Calculated properties

According to sX-LDA, lutetium oxysulfide (Lu₂O₂S) (space group P6₃/mmc) has a computed band-gap energy of 3.60 eV. In experiments on Lu2O2S (P-3m1), the band gap is 4.48 eV (powder, diffuse reflectance).